Simulation summary

According to HSE06, rhombohedral Al4C3 [R-3m, No. 166] has a volume per atom of 11.4 Å^3/atom. When Al4C3 (R-3m) is measured, the volume is 11.42 Å³/atom (diffraction).
According to PBEsol, orthorhombic NaTlInNbTe4 [I222, No. 23] has a volume per atom of 32.3 Å^3/atom.